monoclinic sodium aluminum molybdate (space group C2/c, no. 15); the RPA on the volume (on PBEsol's orbitals); equilibrium volume V$_{0}$ within the random phase approximation (RPA): 14.21 Å³ per atom [measured: volume = 14.07 Å³/atom (diffraction)]
GdV2O4 (space group I41/amd); the RPA on the volume (on r2SCAN's orbitals); equilibrium volume V$_{0}$ within the random phase approximation (RPA): 11.52 Å³ per atom
orthorhombic Li$_{2}$KAs (space group Pmmn, no. 59); the RPA on the volume (on r2SCAN's orbitals); equilibrium volume V$_{0}$ within the random phase approximation (RPA): 23.07 Å³ per atom
tetragonal Al$_{2}$Ag$_{4}$Ca (space group I4/mmm, no. 139); the RPA on the volume (on r2SCAN's orbitals); equilibrium volume V$_{0}$ within the random phase approximation (RPA): 18.62 Å³ per atom